Simulation summary

LiMg2Pt in Fm-3m, under biaxial strain of +2% in the (111) plane, other dimensions fixed by DFT (LDA) → mean density of states in a window of roughly ±0.2 eV centred on EF 0.359 states/eV per atom, average vF 8.263 10⁵ m/s, elastic strain energy 7.156 meV/atom, average of the two in-plane principal stresses (tension taken as positive) 3.757 GPa
Nb3S4 in P63/m by DFT-PBEsol → bulk modulus 103 GPa
Li6PBi in P-6m2, (0001) biaxial strain, ε = +0.75% by GW (G₀W₀@PBE) → theoretical band-gap energy 0.88 eV
defect chalcopyrite cadmium gallium selenide in I-4 by PBEsol+D3 → hole conductivity effective mass (directional harmonic mean) 0.296 m₀
InAlO3 in R32, (11-20) biaxial strain, ε = -2.25% by DFT-PBE → average volume per atom 10.6 Å3/atom
Hg2ZnTe3 in Imm2 by Stillinger-Weber (force field) → average volume per atom 31.8 Å3/atom
hexagonal diamond (carbon) by r2SCANh → theoretical lowest direct band-gap energy E_dir 6.008 eV; vs measured: C (diamond, Fd-3m): smallest direct gap 7.5 eV (approximate)
orthorhombic lanthanum scandate in Pnma, [100] axis strained by +4.5%, remaining dimensions unchanged by AM05 → theoretical band-gap energy 3.86 eV; vs measured: unstrained LaScO3 (Pnma): band gap 6.0 eV (onset of optical conductivity)
CsKNiF4 in P4/mmm by PBE+U → magnetic moment per atom 0.00 μB/atom
delta′-dititanium nitride, (001) biaxial strain, ε = +3% by optB88-vdW → density of states at the Fermi level 0.527 states/eV per atom
HfV3C4 in C2/m by PET-OMat-S (machine-learned potential) (remark: without LO-TO splitting) → ω_max(Γ) 721 cm-1
InAl2P2As in P3m1, sheared by +2.25% between the [1-100] and [11-20] axes by DFT-PBE → electron effective mass m* 0.36 m₀